Within GGA-PBE, the (11-20) surface of Ca3SSe2 [P-6m2] (6.1 Å film) is found to have a mean distance to the nearest neighbour of 2.769 Å, a distance between the film's outermost nuclei of 4.135 Å and a shortest distance between two atoms of 2.678 Å. Within GGA-PBEsol, the neutral V_F defect (site 2 of 2) in hexagonal RbMgF3 [P6_3/mmc] (30-atom host supercell) (remark: doubtful) is found to have a net spin moment of the cell of 0.125 μB and a largest spin moment on one atom of 0.004 μB. Sn2Si3C5 [P3m1] was studied in HSE03, where its calculated band gap equals 1.33 eV. Within GGA-PBEsol, Pt2InAs(100) surface [Pmn2_1] (5.6 Å thick film) is found to have a density of states within about 0.2 eV of the Fermi level of 0.510 states/eV per atom. Within PBE+D3(BJ), InGaN2(100) surface [Pmn2_1] (8.5 Å thick film) is found to have a calculated smallest direct gap of 0.736 eV. As measured, In0.5Ga0.5N (alloy, wurtzite, P63mc) has a band gap of 1.75 eV (film, 295 K, optical absorption). A neutral As vacancy (next to 1 Ga and 3 In) in InGa2As3 [Cm] (under +0.8% of biaxial strain in the (10-10) plane ({211} on the underlying cubic axes), 24-atom cell) was studied in GGA-PBEsol, where its mean outward shift of the defect site's first shell of neighbours equals -0.182 Å and its largest shift of a host atom equals 0.342 Å. Within LDA, Al4In4Te2Se3S3 [P3m1] is found to have an energy of formation of -0.56 eV per atom. ilmenite-type ZnSnO3 [R-3] was studied in SevenNet-l3i5+D3(BJ) (machine-learned potential), where its energy of formation equals -1.59 eV per atom. C40 TaGe2(0001) surface (11.2 Å thick film) was studied in r²SCAN+rVV10, where its density of states within about 0.2 eV of the Fermi level equals 0.657 states/eV per atom. InGa3Se3S [P3m1] was studied in PBE+D3(BJ), where its lattice constant a equals 3.789 Å and its lattice constant c equals 15.91 Å. The neutral V_Ir defect in Ir2Pb2O7 pyrochlore (44-atom host supercell) was studied in GGA-PBEsol, where its mean outward shift of the defect site's first shell of neighbours equals 0.196 Å and its largest shift of a host atom equals 0.230 Å. Within PBE+D3(BJ), W2Se3Te [P3m1] is found to have a calculated widest gap near the Fermi level of 0.747 eV and a calculated gap between filled and empty levels of 0.747 eV.